formula  space group  case  experimental value  functional  remark  result
Al2In  I4/mmm  under 12 GPa  -  LDA  doubtful  Fermi-surface average of vF 11.81 10⁵ m/s
B2NP  P3m1  -  -  HSE06  -  calculated minimum direct band gap 1.816 eV
ordered In0.5Ga0.5N  P3m1  +1% (10-10) biaxial strain  In0.5Ga0.5N (alloy, wurtzite, P63mc): band gap = 1.75 eV (film, 295 K, optical absorption)  GW (G0W0 from PBE)  -  calculated minimum direct band gap 0.389 eV
ReTe4V  -  atomically thin sheet  -  LDA  -  hole conductivity effective mass (directional harmonic mean) 1.275 m₀
Se  Pmma  -1.2% biaxial strain in the (100) plane  unstrained Se (P21/c): volume = 30.28 Å³/atom (diffraction)  vdW-DF2  -  volume per atom 26.5 Å³/atom
Ba2LaO9Ru3  P-3m1  -  -  LDA  -  DOS near EF (about ±0.4 eV) 0.738 states/eV per atom; spin polarization near the Fermi level -3.82 %; maximum local spin moment 0.360 Bohr magnetons
As4NaScZn4  P2/m  -  -  PET-OMat-S (machine-learned potential)  -  volume per atom 20.1 Å³/atom
ClPW  P-6m2  under 1 GPa  -  LDA  -  volume per atom 16.2 Å³/atom
Sc2O2S (scandium oxysulfide)  P63/mmc  ε_[1-100] = +1.5%, uniaxial  -  PBEsol  -  hole conductivity effective mass (directional harmonic mean) 0.804 m₀; energy relative to the unstrained structure 1.458 meV atom⁻¹; σ_uniaxial (tensile > 0) 2.502 GPa
EuAgBi  P63/mmc  +2% biaxial strain in the (0001) plane  -  PBEsol  -  maximum local spin moment 6.597 Bohr magnetons; energy relative to the unstrained structure 7.482 meV atom⁻¹; average in-plane normal stress (+ tensile, − compressive) 2.203 GPa
HfTiN2  P-6m2  +2% uniaxial strain along [1-100]  -  PBE  -  volume per atom 10.9 Å³/atom
ordered Mg0.4Zn0.6O  Imm2  -1% (001) biaxial strain  Mg0.4Zn0.6O (alloy, wurtzite, P63mc): optical gap = 4.35 eV (film, 298 K, approximate, excitonic absorption edge, barrier layers, optical transmittance)  r²SCAN+D3(BJ)  -  calculated minimum direct band gap 1.938 eV
BiCa3N  Pm-3m  same cell size and shape as Sr3NBi  -  PBEsol  without LO-TO splitting  highest-frequency Γ mode without LO–TO splitting 242 1/cm
AsB5N2P2  Cm  -  -  PBE  -  volume per atom 9.6 Å³/atom
Ag3Cu3Sn2  Pm  +1% (001) biaxial strain  -  PBE  -  calculated Eg 0.00 eV
Pb5Si6  C2/c  under 6 GPa  -  PBEsol  -  DOS near EF (about ±0.4 eV) 0.455 states/eV per atom